DFT results

- HfSn₂SiO₈ (P3m1): SevenNet-0 (machine-learned potential) (remark: without LO-TO splitting) ω_max(Γ) 1068 cm-1
- tetragonal perovskite lead(II) titanate: DFT-PBEsol (remark: without LO-TO splitting) ω_max(Γ) 653 cm-1 [observed: highest zone-centre phonon 626.8 cm⁻¹ (tetragonal perovskite, ceramic, 300 K, unpolarised Raman)]
- AlSb (F-43m): PBE+D3(BJ) mean atomic volume 29.3 Å3/atom [observed: volume 28.86 Å³/atom (diffraction)]
- GeSi₇ (R3m), (0001) plane strained biaxially by -1.5%: DFT-PBEsol mean atomic volume 19.9 Å3/atom
- W₂TiGeSi₅ (I4mm), (001) plane strained biaxially by +1%: DFT-PBEsol mean atomic volume 14.0 Å3/atom
- Pb2ZrTiO6 (Pmm2): SevenNet-l3i5 (machine-learned potential) mean atomic volume 14.5 Å3/atom
- Al₃As₂Sb (I4̄m2): DFT (r2SCAN) calculated energy band gap 1.51 eV
- TiCl₂ (titanium(II) chloride) (P3̄m1), 1 GPa: DFT (LDA) mean atomic volume 17.4 Å3/atom
- Co₆TiSiGe₅ (P6mm): SevenNet-l3i5 (machine-learned potential) GH 69.65 GPa, VRH Young's modulus 184.6 GPa, elastic stiffness c11 255.7 GPa, elastic stiffness c12 126.1 GPa, elastic stiffness c13 117.3 GPa, elastic stiffness c33 368.7 GPa
- cubic perovskite yttrium monoaluminate: SevenNet-0+D3(BJ) (machine-learned potential) mean atomic volume 10.1 Å3/atom [observed: YAlO3 (P63/mmc): volume 12.34 Å³/atom (diffraction)]
- smithsonite (zinc(II) carbonate): DFT (r2SCAN) (remark: doubtful) mean atomic volume 9.4 Å3/atom [observed: volume 9.39 Å³/atom (diffraction)]
- Ga2SbCl (P-6m2), at 0.5 GPa: rev-vdW-DF2 density of states within about 0.2 eV of the Fermi energy 0.268 states/eV per atom
- Cd5S3Se2 (Cm), +1.5% biaxial strain in the (001) plane: PET-OMAD-S (machine-learned potential) E_strain 2.076 meV atom⁻¹, half-trace of the in-plane stress tensor (compression negative) 0.858 GPa
- Ag₂Co₂AlGaO₆ (Pmm2), nonmagnetic calculation: DFT (r2SCAN) density of states within about 0.4 eV of the Fermi energy 0.325 states/eV per atom
- RuRhCo2 (P4/mmm): DFT-PBE mean atomic volume 12.3 Å3/atom
- rhombohedral tetraaluminium tricarbide, (0001) plane strained biaxially by +3%: DFT-PBEsol unit cell dimension a 3.439 Å, lattice parameter c 24.77 Å, density 2.827 g/cm³, ⟨dNN⟩ 1.987 Å, minimum distance from Al to its nearest neighbors 1.919 Å, maximum distance from Al to its first-shell neighbors 2.217 Å [observed: unstrained Al4C3 (D71, R-3m): a = 3.33, c = 24.94 Å; unstrained Al4C3 (R-3m): density 2.99 g/cm³ (specific gravity)]
- BaPb₃ (R3̄m), (0001) plane strained biaxially by -1.5%: DFT (r2SCAN) density of states within about 0.4 eV of the Fermi energy 0.463 states/eV per atom, half-trace of the in-plane stress tensor (compression negative) -1.018 GPa
- WMoP₂Cl₂ (P6̄m2): PBE+D3(BJ) unit cell dimension a 3.008 Å, lattice parameter c 12.85 Å, density 6.805 g/cm³, ⟨dNN⟩ 2.496 Å
- WMo₃N₄ (P6₃mc), 5 GPa: DFT (r2SCAN) mean atomic volume 9.9 Å3/atom
- NaLaZr₂O₆ (Fm3̄m): DFT-PBE (remark: doubtful: it includes the strain energy of another functional's geometry) ΔHf -3.07 eV/atom
- TaNbCN (P4/mmm): PET-OMAD-S (machine-learned potential) ΔHf -0.90 eV/atom
- SnZnTe₂, isolated sheet: DFT-PBE (remark: doubtful) electron affinity (EA) 3.96 eV
- CaV₂Si₂O₈ (P3̄c1): PBE+U net magnetization 0.31 Bohr magnetons per atom
- cubic HfO2 (Fm-3m): GW (G₀W₀@PBE) calculated Eg (direct) 5.094 eV [observed: HfO2 (monoclinic, P21/c): smallest direct gap 5.61 eV (powder, 300 K, diffuse reflectance)]